When TaNi (P4/nmm) ((001) biaxial strain, ε = +0.75%) is calculated with r2SCAN meta-GGA (remark: without LO-TO splitting), the maximum zone-center phonon frequency (no LO-TO splitting) is 224 cm⁻¹. When MgNi4Sb (F-43m) is calculated with GGA-PBEsol, the frequency of the lowest Γ-point optical mode (negative values denote imaginary frequencies) is 30.09 cm⁻¹. We ran PET-MAD-S 1.6 (machine-learned potential) on dicalcium nitride hydride (P$\bar{3}$m1) and found that its cell volume per atom is 16.2 A^3/atom. In experiments on Ca2NH (Fd-3m), the volume is 16.28 Å³/atom (293 K, diffraction). When B1 chromium monocarbide is calculated with r2SCAN meta-GGA, the magnetization M is 0.94 Bohr magnetons per atom. We ran GGA-PBEsol on Ga2AlP2As (Cm) and found that its cell volume per atom is 21.0 A^3/atom. We ran SCAN on InAl$_3$N$_2$As$_2$ (P3m1) and found that its calculated VBM–CBM gap is 0.00 eV. When In$_4$AlP$_4$Bi (Imm2) is calculated with r2SCAN meta-GGA (remark: without LO-TO splitting), the maximum zone-center phonon frequency (no LO-TO splitting) is 388 cm⁻¹. We ran r2SCAN meta-GGA on CuHg$_2$GaSe$_4$ (I$\bar{4}$2m) (remark: without LO-TO splitting) and found that its maximum zone-center phonon frequency (no LO-TO splitting) is 224 cm⁻¹. We ran MACE-MPA-0 (machine-learned potential) on K2NiF4-type Rb2MgF4 (I4/mmm) (+1% uniaxial strain along [100]) and found that its strain energy per atom is 0.315 meV per atom and its uniaxial normal stress (compression negative) is 0.581 GPa. We ran GGA-PBEsol on Mg$_2$NbO$_3$ (C2/m) and found that its shear sound speed (polycrystalline) is 4.939 km s⁻¹ and its Debye temperature from elastic wave velocities is 764.9 K. We ran HSE06 hybrid DFT on Cs2AuF (R-3m) and found that its CBM effective mass is 0.44 mₑ. We ran GGA-PBEsol on MoPd2 (Immm) and found that its shear sound speed (polycrystalline) is 3.116 km s⁻¹ and its Debye temperature from elastic wave velocities is 425.0 K. We ran MACE-MPA-0 (machine-learned potential) on hexagonal Ba2AgCuSb2 (P-6m2) (lattice fixed to that of Ba2AgCuAs2) (remark: without LO-TO splitting) and found that its maximum zone-center phonon frequency (no LO-TO splitting) is 211 cm⁻¹. We ran HSE06 hybrid DFT on LaRh$_2$B$_2$C (I4/mmm) (remark: without LO-TO splitting) and found that its maximum zone-center phonon frequency (no LO-TO splitting) is 1226 cm⁻¹. We ran r2SCAN meta-GGA on L10 FePt (P4/mmm) (at 6 GPa) and found that its magnetization M is 1.77 Bohr magnetons per atom. As measured, FePt (P4/mmm) at ambient pressure has a net moment of 1.7 μB/atom. We ran MS0 on Cs$_3$AgO$_2$ (Ibam) and found that its calculated minimum direct band gap is 1.897 eV.